First-principles data

TiV2NbO8 [Immm] / optB88-vdW / density of electronic states g(E) within roughly 0.4 eV on either side of the Fermi level 0.469 states/eV per atom / spin polarization P close to the Fermi level 90.95 % / largest local magnetic moment (spin contribution) 1.307 μ_B
Pb2SrIrO6 [Fm-3m], at 9 GPa / DFT-LDA / mean atomic volume 13.7 Å³ per atom
NaSbO2 [R-3m] / DFT (PBEsol) / Debye temperature derived from elastic moduli 385.3 K
WNbS2Se2 [P3m1], +2.4% biaxial strain in the (0001) plane, other dimensions held / GFN1-xTB (tight binding) / density of electronic states g(E) within roughly 0.2 eV on either side of the Fermi level 0.806 states/eV per atom / E_strain 10.95 meV/atom / ⟨σ∥⟩ (tension positive) 3.825 GPa
In4Sb3As [P3m1], on the lattice of Ga4Sb3As / DFT (PBE) / mean distance to the closest neighbouring atom 2.623 angstrom / average nearest-neighbor distance at the 4-coordinate In site 2.645 angstrom
Ag2GeO3 [Cmc21] / DFT-LDA / calculated band-gap energy 0.00 eV [measured: Ag2GeO3 (phase not stated): band gap = 1.8 eV]
TiW2TaSi4 [Pmm2] / DFT (PBE) (remark: doubtful: it includes the strain energy of another functional's geometry) / formation energy from the elements -0.20 eV/atom
Co2CSe [Pmn21] / revPBE (remark: doubtful: it includes the strain energy of another functional's geometry) / formation energy from the elements 0.21 eV/atom
TaMoCuAl5 [P4/mmm] / rSCAN (remark: doubtful: it includes the strain energy of another functional's geometry) / formation energy from the elements -0.27 eV/atom
CuCrSnS4 [Imma] / DFT (PBEsol) / net spin moment 0.00 μB per atom
WMoSe4, sheet / PBE0@PBE / calculated band-gap energy 2.77 eV
Tl3BrI2 [P4/mmm] / DFT (PBEsol) / second-order elastic constant C33 40.95 GPa / second-order elastic constant C44 8.06 GPa
CrPtO2 [C2/m], +2% biaxial strain in the (010) plane / CHGNet 0.3.0 (machine-learned potential) / mean atomic volume 11.8 Å³ per atom
InGaO3 [P63/mmc], +0.8% biaxial strain in the (0001) plane / PET-MAD-S 1.6 (machine-learned potential) / E_strain 1.427 meV/atom / ⟨σ∥⟩ (tension positive) 2.443 GPa
AuAgHg2 [Pmm2], -0.75% biaxial strain in the (001) plane / DFT (PBE) / calculated band-gap energy 0.00 eV
BaMgFeH6 [F-43m] / HSE06 hybrid DFT / calculated band-gap energy 3.07 eV
CdSnO2 [Imma] / PBE+D3(BJ) / calculated band-gap energy 0.51 eV
AlPO4 [P21] / DFT (PBE) / formation energy from the elements -2.67 eV/atom [measured: AlPO4 (P3221): formation enthalpy = -1734 kJ/mol (298.15 K, HF solution calorimetry of Juza et al.)]
KRbInAgCl6 [F-43m] / PET-OMat-S (machine-learned potential) / formation energy from the elements -1.51 eV/atom
PdS2 [I41/amd] / DFT (PBEsol) (remark: doubtful: it includes the strain energy of another functional's geometry) / formation energy from the elements 0.08 eV/atom [measured: PdS2 (Pbca): formation enthalpy = -19.4 kcal/mol (298 K)]
YLuO3 [P3m1], +3% biaxial strain in the (0001) plane / LAK / mean atomic volume 13.9 Å³ per atom
Pd3AuCu4 [Pmm2], -3% uniaxial strain along [001] / PET-OMat-S (machine-learned potential) / E_strain 6.492 meV/atom / axial stress under uniaxial loading (tensile positive) -5.182 GPa
HfZrN2 [P-6m2] / DFT (PBE) / formation energy from the elements -1.72 eV/atom
B2 ZrRu, +2.4% biaxial strain in the (001) plane / DFT (PBE) / mean atomic volume 18.1 Å³ per atom [measured: unstrained ZrRu (Pm-3m): volume = 17.21 Å³/atom (diffraction)]